Simulation summary

Compound	Symmetry	Case	Functional	Atomic volume [Å3/atom]	measured
hcp lanthanum	-	ε$_{biax}$ = -1.6% in the (0001) plane	DFT-PBEsol	33.8	unstrained La (Fm-3m): volume = 37.30 Å³/atom (diffraction)
hexagonal zinc indium sulfide	P6$_3$mc, hexagonal	-1% [1-100] uniaxial strain	PBE+D3(BJ)	22.6	unstrained ZnIn2S4 (P63mc): volume = 22.63 Å³/atom (diffraction)
CaGa2	P6/mmm	-	PBE+D3	22.2	-
TaVS5	I4mm	at 8 GPa	DFT-PBEsol	21.3	-
14H-silicon carbide	-	-	Tersoff (force field)	9.8	volume = 10.35 Å³/atom (diffraction)
Sr$_2$HfSnO$_6$	Fm-3m, cubic	under 2 GPa	DFT-r2SCAN	13.5	-
tetragonal perovskite SRO	I4/mcm, tetragonal	ε$_{biax}$ = +2.4% in the (001) plane	MACE-MPA-0 (machine-learned potential)	12.8	unstrained SrRuO3 (Pnma): volume = 12.08 Å³/atom (diffraction)
AuCu$_2$Sn	Amm2, orthorhombic	ε$_{biax}$ = -1% in the (001) plane	PET-OMat-S (machine-learned potential)	16.4	-